Calculated properties

1. CoNiInSb (cobalt nickel indium antimonide) (P21, #4), (100) surface, 9.7 Å film: MACE-MPA-0 (machine-learned potential) surface formation energy 0.56 J m⁻²
2. ScHf4N4 (scandium hafnium nitride) (I4/m, #87), (001) surface, 4.5 Å film: BLYP average DOS within approximately ±0.2 eV of the Fermi level 0.385 states/eV per atom
3. intermetallic LaGaBi2 (P6/mmm, #191), Sb incorporated on the Bi sublattice (Sb_Bi) (next to 4 Bi and 4 La), 1 in 24: DFT-PBEsol average DOS within approximately ±0.4 eV of the Fermi level 0.328 states/eV per atom
4. Bi2Pb2S3Po2 (P-3m1, #164): DSH calculated largest energy gap near the Fermi level 0.467 eV, calculated occupied-unoccupied gap 0.467 eV
5. TeO2 (Fdd2, #43): MACE-MPA-0 (machine-learned potential) (remark: doubtful: it relaxed to a cell whose proportions differ from the given one's by over 8%) cell volume per atom 16.4 A^3/atom [measured: TeO2 (P41212): volume = 14.70 Å³/atom (diffraction)]
6. L12 Pt3Ti, Mo incorporated on the Ti sublattice (Mo_Ti), 1 in 8: DFT-HSE06 average DOS within approximately ±0.4 eV of the Fermi level 0.295 states/eV per atom, spin polarization near the Fermi level 31.89 %, total spin magnetic moment of the cell 2.814 Bohr magnetons, largest single-site spin moment (m_max) 1.925 Bohr magnetons
7. CsZnAs (P63/mmc), neutral F interstitial, 24-atom cell, from the pure elements: SevenNet-l3i5 (machine-learned potential) E_form -3.74 eV
8. Au2CuSn4 (C2/m): DFT-PBEsol cell volume per atom 22.1 A^3/atom
9. SnZnO2 (Pm), (010) surface, 15.3 Å film: DFT-r2SCAN surface formation energy 0.68 J m⁻²
10. PtHf2Se3Te3, nanosheet: DFT-HSE06 calculated largest energy gap near the Fermi level 0.945 eV, calculated occupied-unoccupied gap 0.945 eV
11. Fe2La3B2N3(100) (I4/mmm, #139), 3.6 Å film: DFT-r2SCAN mean nearest-neighbour (NN) spacing 1.911 Å, film thickness (nucleus to nucleus) 2.417 Å, shortest interatomic distance d_min 1.403 Å
12. TiSnTaS6 (Cm), sheet, 1 layer: HSE06+D3(BJ) calculated band gap Eg 0.00 eV